Within PET-OMAD-S (machine-learned potential), cubic BaSi2 (P4132) is found to have a bulk modulus K of 51 GPa. Experimentally, BaSi2 (Pnma) has a bulk modulus of 27.94 GPa (powder, high-pressure X-ray diffraction). Within PET-OMat-S (machine-learned potential), Ce4AuAgCu2 (Pmmm) is found to have a bulk modulus K of 66 GPa. KLaHf2O6 (Pmm2) was studied in SevenNet-0 (machine-learned potential), where its bulk modulus K equals 144 GPa. Sc2S2Se (P-3m1) was studied in PBE+D3(BJ), where its bulk modulus K equals 28 GPa. Within PET-OMat-S (machine-learned potential), ordered TaSi0.5Ge1.5 (Amm2) is found to have a bulk modulus K of 147 GPa. Within PBEsol, RuCoGa2 (Fm-3m) is found to have a bulk modulus K of 214 GPa. MgCu2-type SrAl2 (Fd-3m) was studied in PBE, where its bulk modulus K equals 48 GPa. Within EAM (force field), Fe8CuNi3 (P-3m1) is found to have a bulk modulus K of 133 GPa. Ca3Zn2O5 (R-3m) was studied in rigid-ion Morse (force field), where its bulk modulus K equals 135 GPa. Within PET-OMat-S+D3(BJ) (machine-learned potential), NaMg4LaP4 (P2/m) is found to have a bulk modulus K of 58 GPa. SrSe2 (I4/mcm) (on the lattice of SrS2) was studied in WC, where its bulk modulus K equals 91 GPa. Within MACE-MPA-0 (machine-learned potential), ZnHfO3 (R3c) (remark: doubtful) is found to have a bulk modulus K of 187 GPa.